Calculated properties

compound & symmetry & system & theory & volume [Å³/atom] & expt. \\
\hline
monoclinic InGaAlP$_3$ & Cm & uniaxial strain ε = -1% along [010] & DFT (PBEsol) & 21.7 & - \\
Sc2AlP3 & P-6m2 & at 2.5 GPa & PET-OMAD-S (machine-learned potential) & 17.4 & - \\
monoclinic ordered Ta$_{0.125}$Nb$_{0.875}$C & P2/m & - & DFT (PBEsol) & 11.0 & - \\
rhombohedral LiAgTa$_2$O$_6$ & R3 & (0001)-plane biaxial strain: -2% & MACE-MPA-0 (machine-learned potential) & 11.6 & - \\
Ga2PAs & P3m1 & at 3 GPa & DFT (PBEsol) & 20.6 & - \\
cubic Sn$_3$N$_4$ & I$\bar{4}$3d & - & MACE-MPA-0 (machine-learned potential) & 15.5 & - \\
cubic Co & Fd$\bar{3}$m & - & MACE-MPA-0 (machine-learned potential) & 11.5 & Co (Fm-3m): volume = 11.13 Å³/atom (diffraction) \\
cubic HfO$_2$ & - & - & revPBE & 11.2 & volume = 11.15 Å³/atom (diffraction) \\